DFT results

r2SCAN meta-GGA run on ThSF2 [Pmmn, orthorhombic] finished: formation energy per atom = -3.67 eV per atom
r2SCAN meta-GGA run on CaRu3C [Pm-3m, cubic], (110) slab finished: surface formation energy = 1.84 J/m²
r2SCAN meta-GGA run on Th3Si2 [P4/mbm, tetragonal], (201) slab finished: work function Φ = 3.30 eV
DFT (PBE) run on RhHg2 [P4/mmm, tetragonal] finished: average volume per atom = 22.0 Å^3/atom [experiment: volume = 20.70 Å³/atom (diffraction)]
rev-vdW-DF2 run on PbI2 [Pmmn], (011) surface finished: surface formation energy = 0.16 J/m²
r²SCAN+rVV10 run on LaZrSi [I4/mmm] finished: net spin moment = 0.51 Bohr magnetons per atom
VASP (PBEsol) run on −0.3%-strained Si containing 5×10¹⁶ Bi atoms/cm³ (remark: the next with an even envelope) finished: energy gap to the next level = 15.1 meV
r2SCAN meta-GGA run on MnPtSb [F-43m] finished: average volume per atom = 20.0 Å^3/atom [experiment: volume = 19.86 Å³/atom (diffraction)]
r²SCAN+rVV10 run on Ba2LaN2 [R-3m, rhombohedral] finished: formation energy per atom = -1.00 eV per atom
DFT (PBE) run on Ba2Pt2Cd [Immm] finished: density ρ = 9.24 g cm⁻³, ΔE vs. competing phases = 46 meV per atom, atomization energy per atom = 3.77 eV per atom, electronic density of states at the Fermi level N(EF) = 0.68 per eV per atom
r2SCAN meta-GGA run on B2 osmium monosilicide, (211) slab finished: work function Φ = 4.77 eV
r²SCAN+rVV10 run on PtZrS4 [P-3m1] finished: formation energy per atom = -1.11 eV per atom
r2SCAN meta-GGA run on thallium hexafluoroarsenate [R-3, rhombohedral] finished: average volume per atom = 15.2 Å^3/atom
r2SCAN meta-GGA run on LiSiBO4 [C2221, orthorhombic] (remark: without LO-TO splitting) finished: maximum zone-center phonon frequency (no LO-TO splitting) = 1166 cm-1
DFT (PBE) run on ThRuSb [F-43m] finished: net spin moment = 0.00 Bohr magnetons per atom
r2SCAN meta-GGA run on YbPt2Si2 [I4/mmm, tetragonal], (103) slab finished: surface formation energy = 1.16 J/m²
r2SCAN meta-GGA run on KRhIn3 [Pm-3m], (100) surface finished: surface formation energy = 0.51 J/m²
RPBE run on ZrOsP [P-62m, hexagonal], (11-21) slab (remark: on the ZrP side of (11−21), nearest to Zr) finished: RPBE activation energy for N2 dissociation from the gas phase = 0.66 eV
r2SCAN meta-GGA run on potassium tetrafluorozincate [Pbam, orthorhombic] finished: net spin moment = 0.00 Bohr magnetons per atom
r2SCAN meta-GGA run on β-divanadium nitride, (11-21) slab finished: surface formation energy = 2.47 J/m²
r2SCAN meta-GGA run on LaPd2Ga [Pnma, orthorhombic], (101) slab finished: surface formation energy = 1.04 J/m²
r2SCAN meta-GGA run on dicobalt boride [I4/mcm, tetragonal] finished: density ρ = 8.28 g cm⁻³, ΔE vs. competing phases = 9 meV per atom, atomization energy per atom = 5.40 eV per atom, electronic density of states at the Fermi level N(EF) = 0.41 per eV per atom [experiment: density = 8100 kg/m³]
r2SCAN meta-GGA run on RaNiSi [C2/m], (10-1) surface, no spin finished: work function Φ = 2.97 eV
r²SCAN+rVV10 run on CsTa3SnSb4 [P6/mmm, hexagonal] finished: density ρ = 8.06 g cm⁻³, ΔE vs. competing phases = -6 meV per atom, atomization energy per atom = 4.80 eV per atom, electronic density of states at the Fermi level N(EF) = 0.21 per eV per atom
r2SCAN meta-GGA run on PaHg3 [Fm-3m, cubic] finished: net spin moment = 0.00 Bohr magnetons per atom
r²SCAN+rVV10 run on NaBOTe [Cmc21], (010) surface finished: surface formation energy = 0.16 J/m²
an optimally tuned hybrid (PBE-based) run on InHf2SbO8 [C2/m, monoclinic] finished: tuned short-range exact-exchange admixture = 26.4 %, position variance ⟨r²⟩ − ⟨r⟩² of the tuning Wannier function = 1.06 Å²
r2SCAN meta-GGA run on CsMgPO4·6H2O [F-43m, cubic] finished: average volume per atom = 10.1 Å^3/atom [experiment: volume = 10.09 Å³/atom (295 K, diffraction)]
HSE06 hybrid DFT run on La3CuGeSe7 [P63, hexagonal] finished: calculated energy gap = 2.18 eV [experiment: band gap = 2.0 eV (hexagonal, approximate value)]
VASP (PBE) run on As, F and I on +3%-strained Ge(111) at one-third monolayer each (remark: counted from the hydrogen-terminated face) finished: surface stress change Δτ = 0.498 N/m
r2SCAN meta-GGA run on MgHf2ZrN4 [I4/mmm, tetragonal] finished: average volume per atom = 11.4 Å^3/atom
r²SCAN+rVV10 run on Ca2CuZn2P3 [P63/mmc, hexagonal] finished: net spin moment = 0.00 Bohr magnetons per atom